Computed values

crystal & symmetry & system & method & result & experiment \\
\hline
Sn$_3$Ge$_5$S$_{12}$ & P2$_1$ & - & DFT-r2SCAN & volume 26.6 Å^3/atom & - \\
ErMo15C8 & Cm & - & DFT-r2SCAN & E$_{form}$ -0.14 eV atom⁻¹ & - \\
NbAu$_2$CuSe$_4$ & P$\bar{4}$2m & neutral vacancy on the Cu sublattice & r2SCAN+rVV10 & change in total cell magnetization due to one vacancy 0.00 Bohr magnetons & - \\
OsSc$_2$ (110) surface & I4/mcm & - & DFT-r2SCAN & workfunction 3.01 eV & - \\
ZrHf$_2$ScC$_2$N$_2$ & R$\bar{3}$m & Cu in dilute solid solution & DFT-r2SCAN & dissolution energy of copper 2.81 eV; Cu solution enthalpy at saturation 2.81 eV; ΔV$_{rel}$(Cu) 0.5 Å³; enthalpy of solution at saturation relative to that from the pure element 0.00 eV & - \\
SnMgLi$_2$Se$_4$ & P2$_1$2$_1$2$_1$ & - & DFT-HSE06 & calculated min. direct gap 2.46 eV; bandgap calculated with spin–orbit coupling (SOC) 2.34 eV & SnMgLi2Se4 (orthorhombic diamond-like, Pmn21): band gap = 2.62 eV (powder, 300 K, UV-vis-NIR diffuse reflectance); SnMgLi2Se4 (orthorhombic): band gap = 2.62 eV \\
Al$_{16}$Ga$_8$In$_8$O$_{47}$Te & P1 & - & DFT-HSE06 & calculated E$_g$ 2.97 eV & - \\
SnPdTh & F$\bar{4}$3m & - & DFT-r2SCAN & shear modulus of elasticity 45 GPa; Young modulus 117 GPa & - \\
SnGe$_6$As & P$\bar{3}$m1 & - & r2SCAN+rVV10 & weighted surface energy of the Wulff shape 0.54 J/m^2; proportion of the equilibrium particle surface occupied by the dominant facet type 64 %; flatness of the crystal's equilibrium form 3.38; elongation of the equilibrium crystal shape 1; sphericity (Wulff construction) 0.71; formation energy of a 5 nm nanoparticle 0.134 eV atom⁻¹ & - \\
TaMgLi$_3$O$_5$ & P$\bar{1}$ & - & G0W0 with spin-orbit coupling & calculated E$_g$ 6.86 eV & - \\
SnCa & Cmcm & - & DFT-PBEsol & volumetric mass density 4.49 g/cm3; electronic density of states at the Fermi level N(E$_F$) 0.51 per eV per atom & - \\
double perovskite SmBa$_2$SbO$_6$ (100) surface & - & - & DFT-r2SCAN & specific surface energy 1.12 J/m^2 & - \\
Nb$_2$TiC$_2$ & C2/c & - & DFT-r2SCAN & volume 12.9 Å^3/atom & - \\
W$_2$As$_3$S$_4$ & P312 & - & r2SCAN+rVV10 & volume 21.9 Å^3/atom & - \\
GaCaN & P4/nmm & neutral vacancy on the Ga sublattice & DFT-r2SCAN & change in total cell magnetization due to one vacancy 0.00 Bohr magnetons & - \\
Rh$_4$ZnO$_8$ & F$\bar{4}$3m & non-spin-polarized & DFT-HSE06 & E$_{form}$ -0.88 eV atom⁻¹ & - \\